Computed values

Compound & Symmetry & System & Method & Result & lab value \\
\hline
D1a MoNi4 & - & +1.5% biaxial strain in the (001) plane & r2SCAN meta-GGA & lattice parameter along the a axis 5.756 angstrom; c-axis lattice parameter 3.454 angstrom; ρ_calc 9.598 g/cm^3; average nearest-neighbor distance ⟨dNN⟩ 2.504 angstrom; d_min(Mo–first shell) 2.513 angstrom; longest Mo bond length in the first coordination shell 2.574 angstrom & unstrained MoNi4 (D1a, I4/m): a = 5.73, c = 3.57 Å \\
HfZrAs2S2 & No. 44 & - & r2SCAN meta-GGA & lattice parameter along the a axis 3.626 angstrom; b 5.096 angstrom; c-axis lattice parameter 12.43 angstrom; ρ_calc 6.996 g/cm^3; average nearest-neighbor distance ⟨dNN⟩ 2.530 angstrom & - \\
MgCN2 & No. 166 & - & r2SCAN meta-GGA & lattice parameter along the a axis 3.264 angstrom; c-axis lattice parameter 14.13 angstrom; ρ_calc 2.459 g/cm^3; average nearest-neighbor distance ⟨dNN⟩ 1.467 angstrom; mean interatomic distance between magnesium and its 6 nearest neighbouring atoms 2.198 angstrom & a = 3.273, c = 14.128 Å (powder X-ray diffraction) \\
LaCo2B2 & No. 139 & -2% biaxial strain in the (001) plane & r2SCAN meta-GGA & lattice parameter along the a axis 3.509 angstrom; c-axis lattice parameter 10.47 angstrom; ρ_calc 7.172 g/cm^3; average nearest-neighbor distance ⟨dNN⟩ 2.172 angstrom; d_min(La–first shell) 3.038 angstrom; longest La bond length in the first coordination shell 3.509 angstrom & unstrained LaCo2B2 (ThCr2Si2 type, I4/mmm): a = 3.61, c = 10.2 Å (polycrystal, powder X-ray diffraction) \\
CdIr2Sn2 & No. 164 & +3% biaxial strain in the (0001) plane & r2SCAN meta-GGA & lattice parameter along the a axis 4.650 angstrom; c-axis lattice parameter 5.349 angstrom; ρ_calc 12.17 g/cm^3; average nearest-neighbor distance ⟨dNN⟩ 2.677 angstrom; d_min(Ir–first shell) 2.636 angstrom; longest Ir bond length in the first coordination shell 2.842 angstrom & - \\
Ra2AsI & R-3m & - & r2SCAN meta-GGA & lattice parameter along the a axis 4.982 angstrom; c-axis lattice parameter 25.79 angstrom; ρ_calc 5.877 g/cm^3; average nearest-neighbor distance ⟨dNN⟩ 3.486 angstrom; d_min(As–first shell) 3.367 angstrom; longest As bond length in the first coordination shell 3.367 angstrom & - \\
fluorite-type NiSi2 & - & - & r2SCAN meta-GGA & lattice parameter along the a axis 5.386 angstrom; ρ_calc 4.883 g/cm^3; average nearest-neighbor distance ⟨dNN⟩ 2.332 angstrom & a = 5.406 Å (cubic), density = 4.83 g/cm³ \\
Cs2MnCl5Br & No. 107 & - & HSE06 hybrid DFT & lattice parameter along the a axis 7.503 angstrom; c-axis lattice parameter 10.40 angstrom; ρ_calc 3.279 g/cm^3; average nearest-neighbor distance ⟨dNN⟩ 2.626 angstrom & - \\